1. GaAlBN3 [P3m1]: MACE-MPA-0 (machine-learned potential) (remark: without LO-TO splitting) highest zone-center phonon frequency 1007 cm-1
2. In4AlP2Sb3 [Imm2], +1% biaxial strain in the (001) plane: DFT (r2SCAN) energy relative to the unstrained cell 1.434 meV/atom, mean in-plane stress, positive in tension 0.760 GPa
3. ordered GaP0.75As0.25 [Amm2]: DFT-PBEsol formation energy -0.4 eV/atom
4. BaSr2Hf3O9 (barium strontium hafnium oxide) [P-3m1]: DFT (r2SCAN) volume 14 Å³/atom
5. rock-salt gallium mononitride [Fm-3m]: GFN1-xTB (tight binding) volume 11 Å³/atom; vs experiment: GaN (P63mc): volume 11.52 Å³/atom (diffraction)
6. GeBiSbTe4 [C2/m], -1% equibiaxial strain in (010): DFT (r2SCAN) longest distance from Ge to its first shell of neighbours 2.992 Å, strain normal to the (010) plane 0.896 %
7. AlYBN3 [P3m1]: AM05 mean electron effective mass 0.28 m_e
8. AlB3N4 [Imm2], under an applied pressure of 1.5 GPa: PET-MAD-S 1.6+D3(BJ) (machine-learned potential) (remark: without LO-TO splitting) highest zone-center phonon frequency 1551 cm-1
9. AuScO2 (gold scandium oxide) [R-3m]: DFT-PBE hole mass (harmonic mean over directions) 0.413 m_e
10. TiNbO4 (titanium niobium oxide) [Cmmm], uniaxial strain ∥ [001]: +1%: DFT-PBE lattice constant a 6.666 Å, lattice constant b 6.794 Å, lattice constant c 3.017 Å, density 4.977 g/cm³, mean distance to the nearest neighbour 2.008 Å, shortest distance from O to its first shell of neighbours 1.996 Å
11. Au2SO4, sheet: PET-OMAD-S (machine-learned potential) mean in-plane Young's modulus of the sheet 32.16 N/m
12. ordered Ta0.5Nb0.5C [Pmm2]: rev-vdW-DF2 density of states within about 0.4 eV of the Fermi level 0.755 states/eV per atom
13. indium mononitride (InN), -0.75% equibiaxial strain in (10-10): DFT-PBE energy relative to the unstrained cell 1.282 meV/atom, mean in-plane stress, positive in tension -1.538 GPa
14. ordered HgS0.5Te0.5 [P3m1]: DFT-PBEsol volume 30 Å³/atom
15. Gd7Fe4InGe12 (gadolinium iron indium germanide) [P4/m]: PBE+U volume 20 Å³/atom
16. rutile titanium(IV) oxide [P42/mnm], sheared by +0.75% between the [100] and [001] axes: DFT (LDA) (remark: doubtful) mean electron effective mass 0.77 m_e; vs experiment: unstrained TiO2 (anatase, I41/amd): electron mass 1 m_e (approximate)
17. InAlO3 (indium aluminum oxide) [R32], uniaxial strain ∥ [1-100]: +1.5%: DFT-PBEsol lattice constant a 5.243 Å, lattice constant c 13.56 Å, density 5.920 g/cm³, mean distance to the nearest neighbour 1.970 Å, shortest distance from O to its first shell of neighbours 1.915 Å, longest distance from O to its first shell of neighbours 2.090 Å
18. Ni2Cu3 [C2/m], +1% biaxial strain in the (001) plane: EAM (force field) volume 12 Å³/atom
19. SbNbS4 [Cmmm]: PET-OMAD-S (machine-learned potential) formation energy -0.5 eV/atom
20. BaHfH6 (barium hafnium hydride) [R-3m]: DFT-PBEsol density of states within about 0.2 eV of the Fermi level 0.086 states/eV per atom
21. CuSn3O4 [P4mm]: SCAN density of states within about 0.2 eV of the Fermi level 0.195 states/eV per atom
22. NaCl-type tin monoarsenide: vdW-DF-C09 density of states within about 0.2 eV of the Fermi level 0.317 states/eV per atom, mean Fermi velocity 14.92 10⁵ m/s
23. intermetallic Ir5Co3Al8 [Amm2]: DFT (LDA) lattice constant a 2.928 Å, lattice constant b 5.841 Å, lattice constant c 23.23 Å, density 11.31 g/cm³, mean distance to the nearest neighbour 2.497 Å, shortest distance from Co to its first shell of neighbours 2.435 Å
24. Y2ScAlN4 [R-3m], +1.5% biaxial strain in the (10-10) plane: DFT-PBE volume 13 Å³/atom